tetragonal Zr2TaTc4C3 (I4/mmm, no. 139) | DFT (r2SCAN) | enthalpy of formation: -0.49 eV/atom
monoclinic Mg3MnV2O6 (P2/m, no. 10) | r2SCAN+U | enthalpy of formation: -2.55 eV/atom
orthorhombic MgNi3Mn2O8 (Imm2, no. 44) | r2SCAN+U | enthalpy of formation: -1.76 eV/atom
tetragonal TiTaF7 (I4mm, no. 107) | r2SCAN+U+rVV10 | enthalpy of formation: -3.35 eV/atom
trigonal Ni3BiN (P3, no. 143) | r2SCAN+rVV10 | enthalpy of formation: 0.13 eV/atom
monoclinic BeWO3 (P21/c, no. 14) | DFT (r2SCAN) | enthalpy of formation: -2.38 eV/atom
monoclinic Ca2Ga(CN2)2N (Pm, no. 6) | DFT (r2SCAN) | enthalpy of formation: -0.83 eV/atom
rhombohedral GeVO3 (R-3, no. 148) | r2SCAN+U | enthalpy of formation: -2.04 eV/atom
trigonal V6Mo13N20 (P-31m, no. 162) | DFT (r2SCAN) | enthalpy of formation: -0.79 eV/atom
tetragonal FeCoAg2 (I4/mmm, no. 139) | DFT (r2SCAN) | enthalpy of formation: 0.40 eV/atom
hexagonal TlFeO(CO3) (P63/m, no. 176) | r2SCAN+U | enthalpy of formation: -1.41 eV/atom
CuGaO3 (C2/c) | DFT (r2SCAN) | enthalpy of formation: -1.31 eV/atom
monoclinic SrGePN3 (P21, no. 4) | r2SCAN+rVV10 | enthalpy of formation: -0.87 eV/atom
trigonal AuIn2Sn (P-3m1, no. 164) | DFT (PBEsol) | enthalpy of formation: -0.16 eV/atom
trigonal Bi2InTe3 (P-3m1, no. 164) | r2SCAN+rVV10 | enthalpy of formation: -0.27 eV/atom
triclinic EuYBiAuO6 (P-1, no. 2) | DFT (r2SCAN) | enthalpy of formation: -2.17 eV/atom
monoclinic SnMo2O5 (C2/c, no. 15) | r2SCAN+rVV10 | enthalpy of formation: -1.96 eV/atom
Ag2PdAl (Pmma) | DFT (r2SCAN) | enthalpy of formation: -0.42 eV/atom
orthorhombic ErFe3N4 (Amm2, no. 38) | DFT (r2SCAN) | enthalpy of formation: -0.55 eV/atom
trigonal Ga2Se3 (P3m1, no. 156) | r2SCAN+rVV10 | enthalpy of formation: -0.62 eV/atom; vs experimental value: Ga2Se3 (phase not stated): formation enthalpy -405.85 kJ/mol, or -0.84127 eV/atom (298 K)
monoclinic Be3(BO3)(CO3)(OH) (P21, no. 4) | hybrid DFT (HSE06) | enthalpy of formation: -2.27 eV/atom
orthorhombic NaIn2Bi (Pmma, no. 51) | r2SCAN+rVV10 | enthalpy of formation: -0.16 eV/atom
monoclinic MgTa2O5 (P2/c, no. 13) | DFT (r2SCAN) | enthalpy of formation: -2.96 eV/atom
hexagonal HfCrAs (P-62m, no. 189) | DFT (r2SCAN) | enthalpy of formation: -0.64 eV/atom
WS2 (P-6m2) | r2SCAN+rVV10 | enthalpy of formation: -0.89 eV/atom; vs experimental value: WS2 (P63/mmc): formation enthalpy -259.4 kJ/mol (thermochemical tables)
monoclinic Sr2ZnGeS5 (P21/c, no. 14) | DFT (r2SCAN) | enthalpy of formation: -1.48 eV/atom
HfTi2O5 (C2/c) | r2SCAN+U | enthalpy of formation: -3.39 eV/atom
Au2RuO3 (P6/mmm) | DFT (r2SCAN) | enthalpy of formation: -0.44 eV/atom
PdScTe3 (P-6m2), no spin | r2SCAN+rVV10 | enthalpy of formation: -0.84 eV/atom
orthorhombic NiCuAg3 (Pbcm, no. 57) | DFT (r2SCAN) | enthalpy of formation: 0.03 eV/atom
monoclinic La2SbO5 (P21, no. 4) | r2SCAN+rVV10 | enthalpy of formation: -2.94 eV/atom
MgIBr (P3m1) | r2SCAN+rVV10 | enthalpy of formation: -1.44 eV/atom